* Sb2Se2Te (R3m, No. 160): HSE06+D3 cell parameter a 4.090 Å, c 29.56 Å, mass density 6.156 g/cm3, average distance from each atom to its closest neighbor 2.888 Å, shortest bond length from Sb to its first coordination sphere 2.795 Å, longest Sb bond length in the first coordination shell 2.998 Å; vs observed: a = 4.112, c = 29.495 Å (diffraction)
* ordered Si0.5Ge0.5S2 (I-4, No. 82), ε_biax = -2% in the (100) plane: DFT-r2SCAN direction-averaged hole mass mh (harmonic mean) 1.112 m0, ΔE vs. the undeformed cell 4.710 meV per atom, mean biaxial stress (tension positive) -1.582 GPa
* Mo10B4AsP (I422, No. 97): DFT-PBEsol calculated energy gap 0.0 eV
* ordered NbPd2In0.5Ga0.5 (Pmmm, No. 47), sheared by +6.75% between the [001] and [100] axes: WC DOS within ~0.2 eV of EF 0.660 states/eV per atom
* ordered ReOBr0.5Cl1.5 (C2, No. 5): r2SCAN+rVV10 ΔEf -1.1 eV per atom
* fcc Rh, under uniaxial strain of +1% in the [110] direction: DFT-PBEsol calculated energy gap 0.0 eV; vs observed: unstrained Rh (Fm-3m): band gap = 0 eV (a metal, no gap)
* chalcopyrite MgGeP2: MS-B86bl volume 22 Å^3/atom
* MgInF5 (C2/c, No. 15): DFT-PBEsol electron effective mass m* 0.55 m0
* scheelite LuNbO4: r2SCAN+D3(BJ) calculated energy gap 4.2 eV
* Ti3Co4 (I4/mmm): EAM (force field) (remark: without LO-TO splitting) top zone-centre optical mode 288 cm⁻¹
* CoPt5 (C2/m, No. 12), P = 16 GPa: DFT-PBEsol volume 14 Å^3/atom
* Sc2OsPd (P4/mmm, No. 123): DFT-PBEsol elastic tensor component C33 215.5 GPa, elastic tensor component C44 63.89 GPa, Hill-averaged Poisson ratio 0.306, longitudinal sound velocity vl (polycrystalline) 4.967 km s⁻¹, transverse sound velocity vt of the polycrystalline aggregate 2.627 km s⁻¹, Debye temperature ΘD from the average sound velocity 342.5 K
* Co2Pd2Cu3 (Imm2), -1% uniaxial strain along [100]: EAM (force field) ΔE vs. the undeformed cell 0.471 meV per atom, uniaxial stress σ (positive in tension) -1.236 GPa
* C18H10Cl2O2S2 (P-1, No. 2): rVV10 (remark: without LO-TO splitting) top zone-centre optical mode 3130 cm⁻¹
* LiFeBr2I2 (C2, No. 5), ε_biax = -1.5% in the (001) plane: rSCAN largest on-site spin moment 3.714 μB
* YIrGe2 (Cmcm, No. 63): DFT-HSE06 volume 19 Å^3/atom
* BeMg2SeTe2 (Imm2, No. 44), ε_biax = +2.4% in the (010) plane: DFT-PBEsol volume 28 Å^3/atom
* Rb2PtC6N6 (P-31m, No. 162): DFT (LDA) (remark: doubtful: it includes the strain energy of another functional's geometry) ΔEf 0.1 eV per atom
* YPd (Pm-3m): RPA@r2SCAN ΔEf -0.9 eV per atom; vs observed: YPd (phase not stated): formation enthalpy = -190 kJ/mol (298 K, high temperature calorimetry)
* C6H7N3O3 (P21/c, No. 14): r2SCAN+D3(BJ) (remark: doubtful) direction-averaged hole mass mh (harmonic mean) 5.194 m0
* Mn3PO7 (R3m): optB88-vdW magnetic moment 1.1 Bohr magnetons per atom
* hexagonal CdTe, ε_biax = +0.8% in the (10-10) plane: GLLB-SC electron effective mass m* 0.08 m0; vs observed: unstrained CdTe (cubic, F-43m): electron mass = 0.096 m_e
* beta-WO3 (Pbcn, No. 60), P = 12 GPa: r2SCAN+SOC electron effective mass m* 0.48 m0; vs observed: WO3 (P21/c) at ambient pressure: electron mass = 0.9 m_e (298 K, approximate value)
* HfGeSi2O8 (P3), -1.6% biaxial strain in the (0001) plane: DFT-r2SCAN electron effective mass m* 0.61 m0